GaAlTe$_{3}$ (Cmc2$_{1}$) by r2SCAN+D3(BJ) (remark: without LO-TO splitting) → highest phonon wavenumber at q = 0 (without LO–TO splitting) 287 1/cm
TaPd6Al (P4/mmm) by DFT-PBEsol (remark: without LO-TO splitting) → highest phonon wavenumber at q = 0 (without LO–TO splitting) 238 1/cm
AgTi$_{6}$Sb$_{2}$ (P$\bar{6}$2m) by DFT-r2SCAN → room-temperature resistivity 79 μΩ cm
antifluorite Li$_{2}$O, under uniaxial strain of +4.5% in the [111] direction by DFT-PBEsol → unit-cell parameter a 4.628 Å, density 2.006 g cm⁻³, average nearest-neighbor distance ⟨d$_{NN}$⟩ 1.979 Å, distance from oxygen to the closest atom in its first coordination shell 1.979 Å, maximum first-shell bond length around oxygen 2.078 Å, mean strain normal to the load axis -0.900 % [measured: unstrained Li2O (Fm-3m): a = 4.61 Å (300 K, neutron diffraction), density 2013 kg/m³ (298 K)]
B2 CuY by PET-OMAD-S (machine-learned potential) → isotropic shear modulus μ (Hill approximation) 33.67 GPa, polycrystalline Young's modulus (Hill) 87.45 GPa, c$_{11}$ 111.9 GPa, c$_{12}$ 52.62 GPa, c$_{44}$ 36.68 GPa, maximum phonon frequency at Γ (simulation cell) 162.3 1/cm [measured: C11 116 GPa, C12 48.4 GPa (300 K, experiment quoted from Morris et al. 2004), C44 32.3 GPa (300 K, experiment quoted from Morris et al. 2004)]
Au$_{4}$V (C2/m) by DFT-PBEsol → mean density of states in a window of roughly ±0.4 eV centred on E$_{F}$ 0.764 states/eV per atom, maximum local spin moment 2.021 μ_B [measured: Au4V (I4/m): ordered moment 1 μB (for V, pulsed-field magnetization)]
BiLu$_{2}$SbO$_{6}$ (R3), +0.5% isotropic strain within the (0001) plane by DFT-PBEsol → wavenumber of the lowest-lying optical phonon at the Brillouin zone centre (negative if imaginary) 68.94 1/cm, mean clamped-ion dielectric constant 5.018, isotropically averaged refractive index n(λ → ∞) 2.240, refractive index difference n$_{e}$ − n$_{o}$ -0.057
NdCsO$_{2}$ (R$\bar{3}$m), at p = 8 GPa by vdW-DF2 (remark: doubtful: the cell isn't fully relaxed) → atomic volume 19 Å³/atom [measured: NdCsO2 (P63/mmc) at ambient pressure: volume 20.03 Å³/atom (diffraction)]